SnW3Se8 (Imm2) | r²SCAN+D3(BJ) | density 8.151 g/cm³ | average nearest-neighbour interatomic distance 2.552 Å | unit-cell parameter a 3.364 Å | unit-cell parameter b 25.76 Å | c-axis lattice parameter 6.122 Å | mean distance between the tin site and the 6 closest atoms 2.690 Å
CaPbTe2 (P4/mmm) | PBEsol | extinction coefficient κ (λ = 193 nm) 1.959
tantalum disulfide (R-3m), +3.6% uniaxial strain along [11-20] | r²SCAN+D3(BJ) | mean atomic volume 19.9 Å^3/atom; vs experimental value: unstrained TaS2 (Fmm2): volume = 35.06 Å³/atom (diffraction)
AlGaAu2Sr (I-4m2) | r²SCAN+rVV10 | N(E) within ~0.2 eV of EF 0.459 states/eV per atom
InMo3Cr2V6 (Immm), at 3 GPa | HSE06 | calculated energy gap 0.00 eV
potassium hexafluorouranate(IV) (P-62m) | PBEsol | formation energy from the elements -3.26 eV per atom
CuNb4Te8 (F-43m) | PBEsol | νH 0.346 | longitudinal wave velocity of the polycrystalline aggregate 3.726 km/s | shear sound speed (polycrystalline) 1.808 km/s | Debye temperature derived from elastic moduli 205.8 K
Pd6NbTa (P-6m2), +2% biaxial strain in the (11-20) plane | PBEsol | N(E) within ~0.2 eV of EF 0.513 states/eV per atom | strain energy Es 14.94 meV/atom | mean in-plane stress (negative in compression) 7.838 GPa
SnMg2SiAs4 (I-4), +1% biaxial strain in the (100) plane | r2SCAN | strong-absorption onset (α = 10 μm⁻¹) 2.143 eV | optical reflectance for 589 nm light 36.84 % | refractive index at 589 nm 4.049 | extinction coefficient κ (λ = 589 nm) 0.387 | refractive index at 193 nm 1.505 | extinction coefficient κ (λ = 193 nm) 2.332
Al5As4Sb (I-4) | GFN1-xTB (tight binding) | mean atomic volume 22.3 Å^3/atom
Sn3CuBa (I4mm) | r2SCAN | density 6.863 g/cm³ | average nearest-neighbour interatomic distance 2.866 Å | unit-cell parameter a 4.950 Å | c-axis lattice parameter 11.00 Å | mean distance between the copper site and the 5 closest atoms 2.694 Å
Ag7Ir (Fm-3m), at 6 GPa | LDA (VWN) | calculated energy gap 0.00 eV
Bi3Se4 (R-3m), -2% uniaxial strain along [0001] | GFN1-xTB (tight binding) (remark: doubtful: it relaxed to a cell whose proportions differ from the given one's by over 8%) | strain energy Es 0.783 meV/atom | uniaxial normal stress (compression negative) -0.487 GPa
cinnabar-type cadmium telluride, +3% shear strain between [11-20] and [1-100] | B3PW91 (remark: doubtful) | calculated energy gap 1.24 eV; vs experimental value: unstrained CdTe (sphalerite, F-43m): band gap = 1.5 eV (at Γ)
C10H4I2N4S4 (P21/c) | HSE06+D3(BJ) | calculated energy gap 1.60 eV
Na2Cs3Cl3IBr (I-4m2), on the lattice of Cs3Ag2Cl3IBr | r2SCAN | electron effective mass m* 0.42 m_0